Crystal	Space group	Method	Average volume per atom [A^3/atom]	lab value
Cu3SbSe4	I-42m	rVV10	24	volume 22.59 Å³/atom (diffraction)